First-principles data

HSE06@PBE run on ZnCd3S4 (space group P-43m), (001) in-plane biaxial strain of +1% finished: calculated smallest direct gap = 2.254 eV
HSE06@PBE run on Sn2GeSiO8 (space group P2/m), +4.5% biaxial strain in the (001) plane finished: calculated smallest direct gap = 2.683 eV
HSEsol run on NaScF4 (space group R-3m) finished: calculated smallest direct gap = 8.535 eV
HSE06@PBE run on RuZrN2 (space group R-3m) finished: calculated smallest direct gap = 1.893 eV
GW (G0W0 from PBE) run on ScBN2 (space group P3m1), at a pressure of 4 GPa finished: calculated smallest direct gap = 2.868 eV
HSE06@PBE run on alpha-pearl ash (space group P63/mmc), -3% [0001] uniaxial strain finished: calculated smallest direct gap = 5.209 eV
HSE06@PBE run on Ga3InO6 (space group R3) finished: calculated smallest direct gap = 3.507 eV; vs experiment: In0.5Ga1.5O3 (alloy, monoclinic beta-Ga2O3 type (dominant), C2/m): band gap = 4.55 eV (film)
HSE03 run on SnHfS4, 2D form finished: calculated smallest direct gap = 1.629 eV
DFT-r2SCAN run on lithium metaaluminate (space group P63/mmc) finished: calculated smallest direct gap = 4.581 eV
mBJ run on NbTaAl2O8 (space group Cm), (001) in-plane biaxial strain of -1.5% finished: calculated smallest direct gap = 4.612 eV
HSEsol run on GaBP2 (space group R3m), -1.5% biaxial strain in the (0001) plane finished: calculated smallest direct gap = 2.200 eV
HSE06@PBE run on Sn3S4Se2, 2D form, biaxial in-plane strain ε = +1.5% finished: calculated smallest direct gap = 1.837 eV
HSE06+D3(BJ) run on 4H-SiC (space group P63mc) finished: calculated smallest direct gap = 4.405 eV; vs experiment: SiC (3C, F-43m): smallest direct gap = 6.0 eV (298 K)
PBE0@PBE run on LiAlSn2As4 (space group I-4), at 3 GPa finished: calculated smallest direct gap = 1.930 eV
DFT-HSE06 run on AlBN2 (space group P-6m2), at a pressure of 1.5 GPa finished: calculated smallest direct gap = 3.495 eV
DFT (LDA) run on B6N5P (space group P-62m) finished: calculated smallest direct gap = 0.953 eV
HSE06@PBE run on SiPH6F, 2D form finished: calculated smallest direct gap = 6.674 eV
DFT-PBEsol run on TiGe2O6 (space group C2) (remark: doubtful) finished: calculated smallest direct gap = 4.220 eV
PBE0 run on GeSi2 (space group C2/m), +1.2% [100] uniaxial strain finished: calculated smallest direct gap = 2.334 eV
LDA (VWN) run on ZrSSe (space group P3m1), on the lattice of SnSSe finished: calculated smallest direct gap = 1.087 eV
rev-vdW-DF2 run on Ge2Y2Te5 (space group P-3m1), (0001) biaxial strain, ε_∥ = +3%, ε_⊥ = 0 finished: calculated smallest direct gap = 0.780 eV
GW (G0W0 from PBE) run on Sr2ZrHfO6 (space group Fm-3m) finished: calculated smallest direct gap = 5.069 eV
MS2 run on WSeTe, 2D form, biaxial in-plane strain ε = +3% finished: calculated smallest direct gap = 1.173 eV
GW (G0W0 from PBE) run on AlGa2BN4 (space group P3m1) finished: calculated smallest direct gap = 3.709 eV